First-principles data

tetragonal Fe<sub>2</sub>Co<sub>2</sub>Pd (space group I4mm) (+0.75% (100) biaxial strain) was studied in DFT (LDA), where its c equals 15.67 Å, its density ρ equals 9.766 g/cm3, its average nearest-neighbor distance ⟨d<sub>NN</sub>⟩ equals 2.418 Å, its shortest Co nearest-neighbour distance equals 2.342 Å, its maximum distance from Co to its first-shell neighbors equals 2.787 Å and its strain perpendicular to the (100) plane equals -0.744 %. SnSi5C4Ge2 (space group P3m1) (+1.2% uniaxial strain along [1-100]) was studied in DFT-PBE (remark: doubtful), where its strain energy per atom equals 0.823 meV per atom. tetragonal SrMnSi<sub>2</sub> (space group I4/mmm) (under an applied pressure of 4 GPa) was studied in SCAN (remark: doubtful), where its density of states within about 0.2 eV of the Fermi energy equals 0.589 states/eV per atom. orthorhombic TeSnO<sub>4</sub> (space group Cmmm) was studied in DFT (LDA), where its calculated minimum vertical band gap equals 1.751 eV. Within PET-OMat-S (machine-learned potential), rhombohedral Ni<sub>4</sub>AuCuSn<sub>2</sub> (space group R-3m) is found to have a V/N of 14.1 A^3/atom. KNaH2O2 (space group Pm) was studied in DFT-PBEsol (remark: doubtful), where its harmonic mean of the directional hole effective masses equals 1.596 mₑ. Within DFT-PBE, trigonal ordered Mg<sub>0.25</sub>Cd<sub>0.75</sub>O (space group P3m1) (ε_[0001] = +0.5%, uniaxial) is found to have a V/N of 15.9 A^3/atom. In experiments on TaB2 (P6/mmm), the volume is 8.90 Å³/atom (diffraction). hexagonal tantalum diboride was studied in PET-OMAD-S (machine-learned potential), where its V/N equals 9.0 A^3/atom. CuPt-ordered GaP<sub>0.5</sub>As<sub>0.5</sub> (space group R3m) (ε<sub>biax</sub> = +2% in the (0001) plane, all other strains zero) was studied in DFT-PBEsol, where its strain energy per atom equals 9.286 meV per atom and its average in-plane stress (σ<sub>xx</sub> + σ<sub>yy</sub>)/2 (tensile > 0) equals 3.510 GPa. monoclinic TaPtS<sub>4</sub> (space group P2/m) (under an applied pressure of 1 GPa) was studied in PBE+D3(BJ), where its V/N equals 18.6 A^3/atom. Within DFT-PBEsol, TaWNi6 (space group P-6m2) (-2.4% biaxial strain in the (0001) plane, other dimensions held) is found to have a density of states within about 0.2 eV of the Fermi energy of 0.499 states/eV per atom, a strain energy per atom of 28.91 meV per atom and an average in-plane stress (σ<sub>xx</sub> + σ<sub>yy</sub>)/2 (tensile > 0) of -17.49 GPa. A 2D sheet of Ga<sub>2</sub>SeTe<sub>2</sub> (with the lattice vectors of Sb<sub>2</sub>SeTe<sub>2</sub>) was studied in DFT-PBE (remark: doubtful), where its electron work function equals 5.32 eV. Within HSEsol, cubic Ge<sub>2</sub>ZrTiO<sub>6</sub> (space group Fm-3m) is found to have a calculated minimum vertical band gap of 2.717 eV. Rb2PtS2 (space group Immm) (-3.6% uniaxial strain along [100], other dimensions held) was studied in HSE06@PBE, where its calculated minimum vertical band gap equals 3.061 eV. Pb2SSeTe2 (space group C2/m) was studied in DFT-PBE, where its mean bond length between the Pb site and its 6 nearest neighbours equals 3.029 Å. cubic Ba<sub>2</sub>TiNbO<sub>6</sub> (space group Fm-3m) (under an applied pressure of 8 GPa) was studied in DFT-PBEsol, where its V/N equals 12.6 A^3/atom. Within DFT-PBEsol, monoclinic CdCuW<sub>2</sub>O<sub>8</sub> (space group P2) is found to have a calculated energy band gap of 0.00 eV. Within TASK, monoclinic ordered Sn<sub>0.25</sub>Ge<sub>0.75</sub>Te (space group C2/m) is found to have a calculated minimum vertical band gap of 0.218 eV. hexagonal HfSiC<sub>2</sub> (space group P6<sub>3</sub>mc) (-0.8% (0001) biaxial strain) was studied in DFT-PBEsol, where its minimum optical phonon frequency ω<sub>min</sub> at the Γ point (imaginary modes negative) equals 39.93 cm^-1. trigonal InGa<sub>2</sub>Sb<sub>3</sub> (space group P3m1) was studied in PET-OMAD-S (machine-learned potential), where its minimum optical phonon frequency ω<sub>min</sub> at the Γ point (imaginary modes negative) equals 31.33 cm^-1. Within GFN1-xTB (tight binding), rhombohedral ordered GaP<sub>0.4</sub>As<sub>0.6</sub> (space group R3m) is found to have a V/N of 23.3 A^3/atom. tetragonal ordered ZnS<sub>0.5</sub>Se<sub>0.5</sub> (space group P-4m2) (+2% (001) biaxial strain) was studied in LAK, where its strain energy per atom equals 4.051 meV per atom and its average in-plane stress (σ<sub>xx</sub> + σ<sub>yy</sub>)/2 (tensile > 0) equals 1.296 GPa. rock salt lithium chloride (ε_[111] = +2%, uniaxial) was studied in DFT-r2SCAN (remark: doubtful), where its minimum optical phonon frequency ω<sub>min</sub> at the Γ point (imaginary modes negative) equals 138.3 cm^-1. Measurements on unstrained Ta2O5 (Pmmm) find a volume of 12.73 Å³/atom (diffraction). Within DFT-r2SCAN, B-tantalum pentoxide (+1.5% (010) biaxial strain) is found to have a V/N of 12.2 A^3/atom. Within DFT (LDA), monoclinic ordered Si<sub>0.75</sub>Ge<sub>0.25</sub>O<sub>2</sub> (space group C2) is found to have an effective mass of electrons of 0.59 mₑ. Within DFT-r2SCAN, rhombohedral ScInGa<sub>2</sub>O<sub>6</sub> (space group R3) is found to have an effective mass of electrons of 0.31 mₑ. rhombohedral YAl<sub>4</sub>N<sub>5</sub> (space group R-3m) was studied in PET-MAD-S 1.6 (machine-learned potential), where its Hill shear modulus equals 153.6 GPa, its Hill-averaged Young's modulus equals 374.6 GPa, its C<sub>11</sub> equals 445.9 GPa, its C<sub>12</sub> equals 139.0 GPa, its C<sub>13</sub> equals 67.71 GPa and its C<sub>33</sub> equals 560.3 GPa. orthorhombic PdSn<sub>4</sub> (space group Ccce) (ε_[001] = -1%, uniaxial) was studied in DFT-PBEsol, where its calculated energy band gap equals 0.00 eV. Within PBE+U, SrHf3O6 (space group P4/mmm) is found to have a total density of states (TDOS) at E<sub>F</sub> of 0.544 states/eV per atom. Ba2ZrTiS6 (space group Pmm2) was studied in SevenNet-l3i5 (machine-learned potential) (remark: without LO-TO splitting), where its maximum zone-center phonon frequency (no LO-TO splitting) equals 397 cm^-1. Within DFT-r2SCAN, Pt2Pd3Ge2Sn3 (space group P3m1) (at 6 GPa) is found to have a relative change in volume ΔV/V<sub>0</sub> of -5.245 %. hexagonal MoSSe (space group P-6m2) (ε_[11-20] = -1.5%, uniaxial) was studied in MACE-MPA-0+D3(BJ) (machine-learned potential), where its V/N equals 18.8 A^3/atom.